Calculated properties

| formula | space group | case | theory | remark | result | lab value |
|---|---|---|---|---|---|---|
| MoTiAs2 | No. 26 | - | r2SCAN+SOC | - | DOS near E_F (about ±0.2 eV) 0.394 states/eV per atom | - |
| Hg5S3Se2 | No. 8 | ε_[010] = +0.8%, uniaxial | PBEsol | - | calculated bandgap energy 0.00 eV | - |
| PtCoU2Ge | No. 26 | - | r2SCAN | doubtful: it includes the strain energy of another functional's geometry | E_form -0.40 eV per atom | - |
| Ga2CuPt2MnTi2 | No. 115 | - | MACE-MPA-0 (machine-learned potential) | - | atomic volume 14.5 Å³ per atom | - |
| InN (indium nitride) | No. 187 | - | PBEsol | - | DOS near E_F (about ±0.2 eV) 0.190 states/eV per atom; mean carrier speed at the Fermi energy 3.905 10⁵ m/s | - |
| W8Pt | I4/mmm | - | r2SCAN+rVV10 | - | atomic volume 15.8 Å³ per atom | - |
| WS2 | P-6m2 | at 2 GPa | LDA | - | calculated bandgap energy 0.91 eV | WS2 (P-6m2): optical gap = 1.97 eV (film, 1 layer, optical absorption edge) |
| CoPt2AgAl4 | Pmmm | - | PBEsol | - | cell parameter a 2.984 Å; b lattice parameter 5.786 Å; lattice parameter c 6.464 Å; density 9.891 g/cm^3; mean nearest-neighbour distance 2.587 Å | - |
| FeBe5 | No. 216 | ε_[001] = -1.5%, uniaxial | TM | - | net magnetization 0.26 μ_B/atom | - |
| IrY6O12 | No. 148 | ε_[0001] = +1.5%, uniaxial | r2SCAN | doubtful | average electron effective mass 2.33 m_0 | - |
| Sr3Al2O6 (tristrontium aluminate) | No. 139 | biaxial ε_∥ = -1.2%, (100) plane | rigid-ion Morse (force field) | - | strain energy 1.171 meV per atom; average in-plane stress (σ_xx + σ_yy)/2 (tensile > 0) -1.235 GPa | - |
| Ta3HfC4 | No. 12 | - | r2SCAN | - | DOS near E_F (about ±0.2 eV) 0.277 states/eV per atom | - |